{"compound": "Mn2CoSn", "space_group": "F-43m", "system": "-1.2% uniaxial strain along [111]", "method": "PBEsol", "remark": "doubtful", "total magnetic moment per atom [μB/atom]": 0.75, "experiment": "unstrained Mn2CoSn (F-43m): saturation moment per atom = 0.745 μB (polycrystal, 5 K, SQUID)"}
{"compound": "VCdMgO4", "space_group": "Cm, no. 8", "method": "PBEsol", "total magnetic moment per atom [μB/atom]": 0.14}
{"compound": "CrSi2", "space_group": "P4/mmm, no. 123", "method": "OFR2", "remark": "not the ground state", "total magnetic moment per atom [μB/atom]": 0.58}
{"compound": "VZrBr6", "space_group": "P-31m, no. 162", "system": "at 3 GPa", "method": "r²SCAN+D3(BJ)-ATM", "total magnetic moment per atom [μB/atom]": 0.00}